First-principles data

When the (0001) surface of Cu4GeMg5 (P321) is calculated with r²SCAN, the surface energy σ is 0.7 J m-2.
When SSe4Zn5 (R3m) is calculated with HSE, the calculated E_g^dir is 2.46 eV. Experiment gives ZnS0.2Se0.8 (P63mc) a band gap of 2.84 eV (nanostructure, UV-vis absorption edge).
We ran r²SCAN on the (010) surface of Ba2O4Th (Pbam) (remark: on (010), nearest to O and Th) and found that its dissociative adsorption barrier of gas-phase H2 (r2SCAN) is 0.23 eV, its H2 dissociation barrier relative to the adsorbed molecule at the r2SCAN level is 0.35 eV and its r²SCAN transition state energy for dissociative chemisorption of H2 is 0.23 eV.
We ran r²SCAN on Zn2SeS (Pna21) and found that its bulk elastic modulus is 71 GPa.
When Al3Ba2Ir5Sc8 (I4/mmm) is calculated with GGA-PBEsol, the D_calc is 7.31 g/cm3, the E_hull (compound itself excluded from the hull) is 134 meV atom⁻¹ and the D(E_F) is 0.71 per eV per atom.
When molybdic oxide (MoO3) (P-62m) is calculated with G0W0 with spin-orbit coupling, the calculated bandgap is 3.4 eV. Experiment gives MoO3 (orthorhombic alpha-MoO3, Pnma) a band gap of 3.2 eV.
We ran HSE on Bi2NiO4 (P4/ncc) and found that its calculated bandgap is 2.4 eV.
When the (001) surface of Ba2YRe2Co2Si4 (I-4m2) is calculated with r²SCAN, the surface energy σ is 0.2 J m-2.